Calculated properties

Experimentally, Al2O3 (R-3c) has a = 4.765, c = 12.982 Å (sapphire).
Task: estimate the HSE06+D3 result for alpha-Al2O3 (space group R-3c).
Answer: a 4.722 Å and lattice parameter c 12.889 Å

Experiment gives Bi2Fe4O9 (Pbam) a = 7.976, b = 8.444, c = 6.006 Å (orthorhombic Pbam, 300 K, neutron powder diffraction, on the paper's own axes).
Task: estimate the r2SCAN+rVV10 result for mullite-type Bi2Fe4O9.
Answer: a 7.943 Å, unit-cell edge length b 8.415 Å and lattice parameter c 5.985 Å

Experiment gives RuSb2 (Pnnm) a = 5.951, b = 6.674, c = 3.179 Å (X-ray diffraction, on the paper's own axes).
Task: estimate the LAK result for marcasite-type RuSb2 (space group Pnnm).
Answer: a 6.079 Å, unit-cell edge length b 6.837 Å and lattice parameter c 3.275 Å

As measured, LaAgSb2 (P4/nmm) has a = 4.391, c = 10.848 Å (tetragonal ZrCuSi2-type, powder XRD).
Task: estimate the optB88-vdW result for LaAgSb2 (space group P4/nmm).
Answer: a 4.439 Å and lattice parameter c 10.912 Å